Zr2N2O in C2/m, V_N^{0} defect (5-fold site), 30-atom cell, from the pure elements; vdW-DF3-opt1 (remark: doubtful: it includes the strain energy of another functional's geometry); formation energy E_f: 3.9 eV
Ti3Ga in Pm-3m, (111) face, 6.9 Å film; HSE06; work function Φ: 4.2 eV
YCuMnGe2 in I-4m2, Ge_Cu^{0} defect, 25-atom cell; GGA-PBEsol; electronic DOS in a window of about ±0.4 eV centered on the Fermi energy: 0.497 states/eV per atom; degree of spin polarisation around E_F: -31.36 %; total spin magnetic moment of the cell: 14.84 Bohr magnetons; largest local magnetic moment (spin contribution): 2.816 Bohr magnetons
MnHgTe2 in R-3m; HSE06 (remark: doubtful: it includes the strain energy of another functional's geometry); formation enthalpy: -0.2 eV/atom
Ti2Nb3N5 in C2/m, (100) face, 10.2 Å film; r2SCAN+SOC; electronic DOS in a window of about ±0.2 eV centered on the Fermi energy: 0.400 states/eV per atom
AgCu2PS4 in Pmn21, Ca substituting for Ag, 1 in 4; MACE-MPA-0 (machine-learned potential); substitution energy: -3.0 eV
Ag2Te2Se in P-1, Pb_Ag defect (next to 3 Ag and 5 Te), 1 in 12; HSE06; theoretical HOMO-LUMO gap: 0.000 eV
Ti3TaCoAl5 in P4mm; EAM (force field) (remark: doubtful: it relaxed to a cell whose proportions differ from the given one's by over 8%); volume per atom: 17 Å^3/atom
Ti3Ag3S8 in R-3m, V_S^{0} defect (next to 1 Ag and 3 Ti), 28-atom cell; r2SCAN+D3(BJ)-ATM (remark: doubtful: the average over energy may be far from the value at the Fermi level itself, and can even change the other way); electronic DOS in a window of about ±0.4 eV centered on the Fermi energy: 0.447 states/eV per atom
Zr2NbAu in P4/mmm, Au_Nb^{0} defect, 32-atom cell, from the pure elements; MACE-MPA-0 (machine-learned potential); formation energy E_f: -0.6 eV
BaSrSi in F-43m; HSE06; theoretical band gap E_g: 0.6 eV
HfTi2Ga2 in P4/mbm, (100) face, 14.4 Å film; GGA-PBEsol; surface energy σ: 2.3 J/m^2
BaPd2Ga in R-3m, (11-20) surface, 6.6 Å film; GGA-PBEsol; theoretical band gap E_g: 0.0 eV
rock-salt LuS in Fm-3m; HSE06; volume per atom: 19 Å^3/atom; vs expt.: volume 18.85 Å³/atom (diffraction)
BaPtBi3 in Pmn21, (010) surface, 13.1 Å film; HSE06; electronic DOS in a window of about ±0.2 eV centered on the Fermi energy: 0.381 states/eV per atom
Na2Ga2GeS6 in Fdd2, neutral Na interstitial, 44-atom cell; LDA; theoretical maximum bandgap in the neighbourhood of the Fermi energy: 2.089 eV; theoretical HOMO-LUMO gap: 0.000 eV; vs expt.: undoped Na2Ga2GeS6 (orthorhombic, Fdd2): band gap 3.29 eV
Mg4MnPd5 in P4/mmm; HSE12s (remark: not the ground state); theoretical band gap E_g: 0.0 eV
ordered Sn0.5Ge0.5Se, As_Se defect (next to 2 Ge and 1 Sn) in a sheet, 1 in 16; GGA-PBEsol; substitution energy: 1.2 eV
BiAs2S4 in P1, Te_As defect (site 4 of 4), 1 in 8; r²SCAN; lattice parameter a: 7.265 Å; b-axis length: 7.537 Å; lattice constant c: 8.023 Å; avg. dopant–NN distance (3 neighbors): 2.696 Å; ΔV/V (per-atom volumes): 2.519 %
GaAlN2 in Cm, (010) surface, 7.9 Å film; PBEsol+D3; EA: 3.5 eV
MgLaZn2In in I-4m2, Ge substituting for In, 1 in 5; BEEF-vdW; substitution energy: -0.2 eV
thiospinel Lu2FeS4, Se_S defect, 1 in 16; HSE06; substitution energy: 0.4 eV
Cu2HfSe2Te in C2/m, (110) face, 3.8 Å film; GGA-PBEsol; surface energy σ: 0.4 J/m^2
In2Ga2P3As in P3m1, (11-20) face, 10.1 Å film; r2SCAN+D3(BJ); surface energy σ: 0.7 J/m^2
SnGeSi4 in Pm, B substituting for Si (site 4 of 8), 1 in 16; HSE06; theoretical HOMO-LUMO gap: 0.000 eV
Au2CuAg5 in I4/mmm; HSE06; formation enthalpy: 0.0 eV/atom
Al2Ge2O7 in C2/c; HSE06+BSE; refractive index at 589 nm including excitonic effects: 1.783
In3Al2AsSb4 in Imm2, V_Al^{0} defect (next to 2 As and 2 Sb), 30-atom cell, from the pure elements; r²SCAN; formation energy E_f: 3.2 eV
YAuSi in P-6m2; rev-vdW-DF2; electronic DOS in a window of about ±0.4 eV centered on the Fermi energy: 0.551 states/eV per atom
Sr3Mg2Au3Sn in Amm2, (110) face, 8.2 Å film; GGA-PBEsol; work function Φ: 3.0 eV
BaMg2AuSi in I4mm, (100) face, 6.8 Å film; GGA-PBEsol; surface energy σ: 1.0 J/m^2
AuAg6Zn2 in C2/m, (110) face, 11.4 Å film; LDA (remark: doubtful: it includes the strain energy of another functional's geometry); surface energy σ: 1.6 J/m^2